Simulation summary

CsFe2Sb2 [I4/mmm] was studied in r²SCAN (remark: doubtful: the cells may differ in a second way, such as a distortion that only some of them made, so their differences needn't come from the stated change), where its average volume per atom equals 26 Å3/atom. Experimentally, it has a volume of 24.62 Å³/atom (diffraction).
Within PBEsol, Hf5Co2Pt [Fmmm] is found to have an electronic DOS in a window of about ±0.4 eV centered on the Fermi energy of 1.061 states/eV per atom.
Si substituting for Ga (site 1 of 5) in Ga5Al3P3As5 [P3m1] (1 in 15) was studied in r²SCAN, where its lattice parameter a equals 3.950 Å, its cell parameter along the c axis equals 25.88 Å, its average of the 4 shortest interatomic distances from the doping site equals 2.341 Å and its relative change in mean atomic volume equals -0.108 %.
Ge2MnSe4 [R-3m] was studied in LDA, where its electronic DOS in a window of about ±0.4 eV centered on the Fermi energy equals 0.407 states/eV per atom, its spin polarization ratio near the Fermi energy equals 25.42 % and its maximum local spin moment equals 3.595 μB.
Within WC, CdHg3S4 [Pm-3m] is found to have an electronic DOS in a window of about ±0.4 eV centered on the Fermi energy of 0.327 states/eV per atom.
PtAu3Pd2Cu6 [I4mm] was studied in PBEsol, where its electronic DOS in a window of about ±0.4 eV centered on the Fermi energy equals 0.397 states/eV per atom and its ΔH_mix relative to Pt2PdCu3 (P4/mmm) and Au2PdCu3 (P4/mmm) equals -8.225 meV per atom.
Within r2SCAN+rVV10, Sc3Ir2Ni [P-3m1] is found to have an electronic DOS in a window of about ±0.4 eV centered on the Fermi energy of 0.464 states/eV per atom.
Ag7InSn2 [C2/m] was studied in GAM, where its E_form equals 0.0 eV per atom.
An indium-on-zinc substitution (In_Zn) (site 1 of 6) in Mg2Zn6S7Se [Cm] (1 in every 12 substituted) was studied in PBEsol, where its substitutional energy equals 1.6 eV.
Within r²SCAN, a nickel-on-copper substitution (Ni_Cu) in stannite Cu2CdGeTe4 (1 in every 8 substituted) is found to have a computed highest occupied to lowest unoccupied eigenvalue gap of 0.000 eV.
An aluminum-on-zinc substitution (Al_Zn) (next to 8 Sc and 6 Zn) in Sc5FeZn4 [P4/mmm] (1 in every 16 substituted) was studied in OFR2, where its electronic DOS in a window of about ±0.4 eV centered on the Fermi energy equals 0.740 states/eV per atom.
The (001) surface of HfTaGe [P4/nmm] (14.8 Å film) was studied in r²SCAN, where its work function Φ equals 2.9 eV.
Within HSE06, SrCu2AsSb [P4/nmm] is found to have a computed energy band gap of 0.0 eV.
Within HSE06+D3(BJ), an isolated sheet of CaPS3 [C2/m] (1-layer-thick film) is found to have a spectral absorptance of the suspended film at a wavelength of 589 nm of 0.000 % and a spectral absorptance of the suspended film at a wavelength of 193 nm of 14.50 %.
Sc4Ti2Zn7 [R3m] was studied in HSE06, where its electronic DOS in a window of about ±0.4 eV centered on the Fermi energy equals 0.576 states/eV per atom, its spin polarization ratio near the Fermi energy equals -23.24 % and its maximum local spin moment equals 1.621 μB.
A (110)-oriented film of RhPt2Ni2Al5 (ca. 8 Å thick, in the ordered crystal's own setting, outermost Pt sites occupied by Co) was studied in PBEsol, where its computed energy band gap equals 0.0 eV.